Calculated properties

At the r2SCAN+SOC level, tetragonal Hf3Rh2Ti (P4mm) shows a volume of 17.7 Å³/atom.
According to SevenNet-l3i5+D3(BJ) (machine-learned potential), tetragonal AlCu2InSe4 (I-4) has a volume of 22.8 Å³/atom.
At the DFT (r2SCAN) level, orthorhombic N2Ti3Zr (Imma) shows a volume of 13.3 Å³/atom.
According to r2SCAN+D3(BJ)+SOC, tetragonal Au3Mg4Nb2Pd3 (I4/mmm) has a volume of 16.1 Å³/atom.
At the DFT-PBEsol level, BiGaO3 (Pcca) (+0.75% biaxial strain in the (010) plane) shows a volume of 13.9 Å³/atom.
According to DFT (r2SCAN), cubic AlPdSn (F-43m) has a volume of 19.5 Å³/atom.
According to hybrid DFT (HSE06), tetragonal Ca2GaInN2 (P4mm) (pressurized to 9 GPa) has a volume of 15.6 Å³/atom.
At the hybrid DFT (HSE06) level, Sc2NO (R-3m) shows a volume of 11.1 Å³/atom.
At the DFT (r2SCAN) level, orthorhombic In2PS6Sb (Pmn2_1) shows a volume of 24.6 Å³/atom.
According to DFT (r2SCAN), monoclinic Ru3W5 (Pm) has a volume of 15.2 Å³/atom.
At the r2SCAN+rVV10 level, orthorhombic Co3Cu2In2Ni (Fmmm) (remark: doubtful: it relaxed to a cell whose proportions differ from the given one's by over 8%) shows a volume of 13.2 Å³/atom.
At the DFT (r2SCAN) level, trigonal MgO2Zn (P3m1) (+1% biaxial strain parallel to (0001)) shows a volume of 11.9 Å³/atom.
According to SCAN, MgTiNiCu (F-43m) has a volume of 13.7 Å³/atom.
According to SOGGA, thortveitite-type In2O7Si2 (uniaxial [001] strain of -2%) has a volume of 11.9 Å³/atom. Experimentally, unstrained In2O7Si2 (C2/m) has a volume of 11.89 Å³/atom (300 K, diffraction).
According to DFT-PBEsol, orthorhombic Cu2GeSiZr (Cmcm) (remark: doubtful: it relaxed to a cell whose proportions differ from the given one's by over 8%) has a volume of 14.6 Å³/atom.
At the DFT (LDA) level, tetragonal BaO2 (I4/mmm) shows a volume of 15.7 Å³/atom. As measured, it has a volume of 16.52 Å³/atom (diffraction).